rev-vdW-DF2 run on MoTi₂Se₆ (No. 12), cell parameters taken from MoSn₂Se₆ finished: net spin moment = 0.22 Bohr magnetons per atom
PET-MAD-S 1.6 (machine-learned potential) run on CuAlAs2P2 (C2) finished: mean atomic volume = 19.2 Å³/atom
DFT-PBEsol run on Ba₃SrTa₂O₉ (No. 164) finished: mass density = 7.219 g/cc, average nearest-neighbor distance ⟨dNN⟩ = 2.171 angstrom, a-axis length = 5.913 angstrom, c = 7.639 angstrom, mean distance d_avg of the 6 nearest atoms from the Ta site = 2.012 angstrom; vs expt.: a = 5.95, c = 7.47 Å (powder)
DFT-PBE run on Na₂CO₃ (No. 12) finished: CBM effective mass = 0.61 m₀
PET-OMAD-S (machine-learned potential) run on CaPbTe₂ (No. 123) finished: mean atomic volume = 32.5 Å³/atom
DFT (LDA) run on α-GeSe (No. 62), uniaxial strain ε = -1.5% along [001] (remark: doubtful) finished: hole conductivity effective mass (directional harmonic mean) = 0.386 m₀
DFT-PBE run on Co₂Ir (No. 139), at 2.5 GPa finished: net spin moment = 0.00 Bohr magnetons per atom
DFT-r2SCAN run on YbSi (Cmcm), +1.6% uniaxial strain along [100], other dimensions held finished: average nearest-neighbor distance ⟨dNN⟩ = 2.752 angstrom, shortest Si–X distance (X in the first shell) = 2.428 angstrom, longest center-to-vertex distance in the Si coordination polyhedron = 2.428 angstrom
DFT-PBE run on ordered PdSi₀.₂₅Ge₀.₇₅ (No. 6) (remark: doubtful: it includes the strain energy of another functional's geometry) finished: E_f = -0.45 eV/atom
DFT-PBE run on Sr₂PH (No. 123) finished: DOS near EF (about ±0.2 eV) = 0.047 states/eV per atom, GH = 26.31 GPa, polycrystalline Young's modulus (Hill) = 64.40 GPa, C11 = 87.28 GPa, C12 = 30.59 GPa, C13 = 6.30 GPa
WC run on NiTiF₆ (No. 225) finished: max. atomic spin moment ms = 1.730 μ_B
SevenNet-l3i5 (machine-learned potential) run on Nb3Mo3PtAl (R3) finished: GH = 70.59 GPa, polycrystalline Young's modulus (Hill) = 190.1 GPa, C11 = 294.1 GPa, C12 = 155.8 GPa, C13 = 168.2 GPa, C33 = 284.2 GPa
DFT (LDA) run on ordered Sc₀.₅Al₀.₂₅Ga₀.₂₅N (No. 8) (remark: doubtful: it includes the strain energy of another functional's geometry) finished: E_f = -1.62 eV/atom
r2SCAN+D3(BJ) run on ordered Ga₀.₇₅Al₀.₂₅N (No. 166), +1.5% isotropic strain within the (0001) plane finished: CBM effective mass = 0.26 m₀
WC run on ZrCoGe2Si2 (R3m) finished: DOS near EF (about ±0.2 eV) = 0.302 states/eV per atom
PET-OMat-S (machine-learned potential) run on ordered Si₀.₅Ge₀.₅ (No. 187), uniaxial strain ε = +1% along [112̄0] (remark: without LO-TO splitting) finished: ω_max(Γ) = 447 cm^-1; vs expt.: Si0.5Ge0.5 (diamond-type random alloy, Fd-3m): highest zone-centre phonon 490 cm⁻¹ (film, 300 K, Raman scattering)